Computed values

Crystal; Symmetry; System; Method; Remark; Result; lab value
NbSeS; P-6m2; -; PBE+D3(BJ); -; volume 19.9 Å³/atom; -
rhombohedral Zn2InAl3O8; R-3m, no. 166; -; PBE0@PBE; -; theoretical smallest direct gap 5.450 eV; -
orthorhombic GeSi5; Imm2, no. 44; at 6 GPa; PBEsol; -; "lattice constant a 3.795 Å; lattice constant b 11.37 Å; lattice constant c 5.359 Å; density 3.059 g/cm³; mean distance to the nearest neighbour 2.313 Å; shortest distance from Ge to its first shell of neighbours 2.343 Å"; -
orthorhombic Pb3STe2; Cmmm, no. 65; -; PBEsol; -; energy relative to the I4/mmm order 13.87 meV/atom; -
rhombohedral LaY4N5; R-3m, no. 166; -; PBE; -; "shear modulus (Hill average) 105.2 GPa; Young's modulus (Hill average) 255.7 GPa; elastic constant C11 286.6 GPa; elastic constant C12 79.19 GPa; elastic constant C13 78.27 GPa"; -
tetragonal SrCaHfTaO6; I-4, no. 82; -; PBE; -; density of states within about 0.2 eV of the Fermi level 0.246 states/eV per atom; -
NiAl7; Cmmm; -; PBE; -; "lattice constant a 7.670 Å; lattice constant b 11.62 Å; lattice constant c 2.780 Å; density 3.320 g/cm³; mean distance to the nearest neighbour 2.631 Å; shortest distance from Al to its first shell of neighbours 2.583 Å"; -
orthorhombic AlZn; Pmma, no. 51; -; BLYP; doubtful: it relaxed to a cell whose proportions differ from the given one's by over 8%; "density of states within about 0.2 eV of the Fermi level 0.358 states/eV per atom; mean Fermi velocity 11.78 10⁵ m/s"; -
tetragonal PrNi2Sb2; I4/mmm, no. 139; at 1.5 GPa; r2SCAN; "not the ground state; doubtful"; density of states within about 0.2 eV of the Fermi level 1.329 states/eV per atom; -
cubic double perovskite Ba2YNbO6; -; -1% (111) biaxial strain; PBEsol; without LO-TO splitting; highest zone-center phonon frequency 817 cm-1; unstrained Ba2YNbO6 (Fm-3m): highest zone-centre phonon 806 cm⁻¹ (powder, Raman)
monoclinic WVO4; P21/c, no. 14; -; PET-OMat-S (machine-learned potential); -; bulk modulus 205 GPa; -
trigonal AlB3N2P2; P3m1, no. 156; -; GFN1-xTB (tight binding); -; volume 13.3 Å³/atom; -
monoclinic YGaAl2N4; C2/m, no. 12; uniaxially strained by +0.5% along [100]; PBEsol; -; mean electron effective mass 0.44 m_e; -
trigonal RuCo; P3m1, no. 156; -; PBEsol; doubtful; density of states within about 0.4 eV of the Fermi level 1.163 states/eV per atom; -
orthorhombic Pb2MgSSe2; Immm, no. 71; (010) plane strained biaxially by +3%, remaining dimensions unchanged; PBE; -; theoretical band gap 0.77 eV; -
monoclinic InAlB2N4; Pm, no. 6; +3% (010) biaxial strain; PBE; -; volume 11.0 Å³/atom; -
L10 NiFe; P4/mmm; at 15 GPa; PBEsol; -; net magnetic moment 1.50 μB/atom; Fe0.5Ni0.5 (alloy, Fm-3m) at ambient pressure: saturation moment per atom 1.69 μB (experimental value quoted from Swartzendruber et al.)
Na2BiSbO6; R3; -; MACE-MPA-0 (machine-learned potential); -; "elastic constant C44 57.59 GPa; Poisson's ratio (Hill average) 0.283; longitudinal speed of sound in a polycrystal 5.488 km/s; transverse speed of sound in a polycrystal 3.019 km/s; elastic Debye temperature 427.6 K"; -
Pb2BiNbO6; Pmm2; -; rVV10; -; "lattice constant a 3.983 Å; lattice constant b 8.018 Å; lattice constant c 5.437 Å; density 7.768 g/cm³; mean distance to the nearest neighbour 2.105 Å"; -
nitratine (NaNO3); -; -2.4% (0001) biaxial strain; PBEsol; -; strain normal to the (0001) plane 3.064 %; -
cubic BeS; Fm-3m, no. 225; -; PET-OMAD-S+D3(BJ) (machine-learned potential); -; volume 11.8 Å³/atom; -
PdSe2; P63/mmc; -; rev-vdW-DF2; -; "density of states within about 0.2 eV of the Fermi level 0.557 states/eV per atom; energy relative to the pyrite structure 221.7 meV/atom"; -
monoclinic Zr3GeSi2N8; Pm, no. 6; -; PBEsol; -; "density 4.544 g/cm³; mean distance to the nearest neighbour 1.859 Å; lattice constant a 7.867 Å; lattice constant b 3.221 Å; lattice constant c 8.044 Å; β of the conventional cell 112.7 °"; -
SnSiGe2; I-42d; -3% biaxial strain in the (001) plane; SCAN; -; volume 23.7 Å³/atom; -